## Co3NiSi8 (space group No. 47)
DFT-PBEsol results
DOS near EF (about ±0.4 eV): 0.264 states/eV per atom

## Ti2NbVO8 (space group No. 35)
rev-vdW-DF2 results
remark: doubtful: the average over energy may be far from the value at the Fermi level itself, and can even change the other way
DOS near EF (about ±0.4 eV): 0.394 states/eV per atom
spin polarization P close to the Fermi level: 75.82 %

## Ti3Mo3C2N4 (space group No. 156), lattice parameters set to Hf3Mo3C2N4 values
DFT-PBE results
DOS near EF (about ±0.4 eV): 0.501 states/eV per atom

## SnCSi2Te8 (space group P3m1)
PBE+D3(BJ) results
DOS near EF (about ±0.4 eV): 0.743 states/eV per atom

## PtSiCSn (space group No. 156)
rVV10 results
DOS near EF (about ±0.4 eV): 0.346 states/eV per atom

## Fe (space group No. 225), nonmagnetic calculation
r2SCAN+rVV10 results
DOS near EF (about ±0.4 eV): 1.596 states/eV per atom
relative energy vs. the run started from ferromagnetic order: 625.4 meV per Fe atom

## WReO6 (space group No. 127)
DFT-r2SCAN results
DOS near EF (about ±0.4 eV): 0.162 states/eV per atom

## Ni3Al7 (space group Im-3m)
DFT-PBE results
remark: doubtful
DOS near EF (about ±0.4 eV): 0.247 states/eV per atom

## TaSiC2 (space group P3m1), +0.5% biaxial strain in the (0001) plane
r2SCAN+SOC results
remark: doubtful
DOS near EF (about ±0.4 eV): 0.171 states/eV per atom

## antiperovskite Mn3GaC (space group No. 221), ferromagnetic
DFT-PBE results
DOS near EF (about ±0.4 eV): 0.832 states/eV per atom
spin polarization P close to the Fermi level: -30.78 %
maximum site-projected spin moment: 1.257 μ_B
experiment: Mn3GaC (Pm-3m): ordered moment 1.8 μB (for Mn, in the antiferromagnetic state, by neutron diffraction)

## MnFe2Pd4Pt5 (space group No. 25), [010] axis strained uniaxially by +1%
DFT-PBEsol results
DOS near EF (about ±0.4 eV): 0.937 states/eV per atom
spin polarization P close to the Fermi level: -22.20 %
maximum site-projected spin moment: 3.724 μ_B
energy difference ΔE with respect to the unstrained lattice: 0.659 meV atom⁻¹
applied uniaxial stress (σ > 0 for tension): 1.695 GPa

## Ti3NbCo12 (space group Cmmm), at 2.5 GPa
vdW-DF-C09 results
DOS near EF (about ±0.4 eV): 1.239 states/eV per atom

## Ti3ReS8 (space group No. 187), lattice parameters set to Mo3ReS8 values
WC results
remark: doubtful
DOS near EF (about ±0.4 eV): 0.440 states/eV per atom

## HfTi2Mo3N6 (space group No. 156)
DFT-r2SCAN results
DOS near EF (about ±0.4 eV): 0.386 states/eV per atom

## HfNbO4 (space group No. 18), lattice parameters set to HfTiO4 values
LAK results
DOS near EF (about ±0.4 eV): 0.471 states/eV per atom

## LiCu3Sn2 (space group No. 164)
DFT-PBEsol results
DOS near EF (about ±0.4 eV): 0.376 states/eV per atom

## HfFe6Si6 (space group No. 191)
DFT-r2SCAN results
remark: not the ground state
DOS near EF (about ±0.4 eV): 0.522 states/eV per atom
spin polarization P close to the Fermi level: -8.95 %
maximum site-projected spin moment: 2.142 μ_B

## TaNbW2S8 (space group P-6m2), on the lattice of TaNbW2Se8
r2SCAN+rVV10 results
remark: doubtful
DOS near EF (about ±0.4 eV): 0.347 states/eV per atom

## CaCdSn6S8 (space group P-42m), on the lattice of CaCdZn6S8
DFT-PBE results
DOS near EF (about ±0.4 eV): 0.441 states/eV per atom

## TiV3O8 (space group No. 8), (001) biaxial strain, ε = -3.6%
WC results
DOS near EF (about ±0.4 eV): 0.381 states/eV per atom
spin polarization P close to the Fermi level: 84.11 %
maximum site-projected spin moment: 1.105 μ_B

## ordered Ta0.125Nb0.875N (space group No. 42)
LAK results
DOS near EF (about ±0.4 eV): 0.076 states/eV per atom

## HfSnGeSiSe8 (space group No. 3)
optB88-vdW results
DOS near EF (about ±0.4 eV): 0.372 states/eV per atom

## NbMoSe2Te2 (space group No. 6)
DFT-PBE results
DOS near EF (about ±0.4 eV): 0.430 states/eV per atom

## ordered CuMnP0.25As0.75 (space group No. 38), (001) biaxial strain, ε = +2%
AM05 results
remark: not the ground state
DOS near EF (about ±0.4 eV): 0.656 states/eV per atom
spin polarization P close to the Fermi level: -15.46 %
maximum site-projected spin moment: 3.269 μ_B

## Hf2MoTiO8 (space group No. 115)
DFT-PBE results
DOS near EF (about ±0.4 eV): 0.179 states/eV per atom
spin polarization P close to the Fermi level: 43.67 %
maximum site-projected spin moment: 1.584 μ_B

## SnMo3S8 (space group No. 187)
DFT (LDA) results
DOS near EF (about ±0.4 eV): 0.099 states/eV per atom

## ordered TiS0.75Se0.25Te (space group No. 156)
DFT-PBE results
DOS near EF (about ±0.4 eV): 0.420 states/eV per atom

## HfZr2TaO8 (space group No. 115)
DFT (LDA) results
remark: doubtful
DOS near EF (about ±0.4 eV): 0.297 states/eV per atom

## ZrTaWC3 (space group No. 164), [1-100] axis strained uniaxially by -2.4%
AM05 results
DOS near EF (about ±0.4 eV): 0.321 states/eV per atom

## La2Zn17 (space group No. 166), [1-100] axis strained uniaxially by +1.5%
DFT (LDA) results
DOS near EF (about ±0.4 eV): 0.264 states/eV per atom

## CoAl2 (space group No. 15), lattice parameters set to CoIn2 values
DFT-PBEsol results
remark: doubtful
DOS near EF (about ±0.4 eV): 0.755 states/eV per atom

## HfZr2N3 (space group P-3m1), -2.4% uniaxial strain along [11-20]
DFT-PBEsol results
DOS near EF (about ±0.4 eV): 0.315 states/eV per atom
energy difference ΔE with respect to the unstrained lattice: 7.092 meV atom⁻¹
applied uniaxial stress (σ > 0 for tension): -8.500 GPa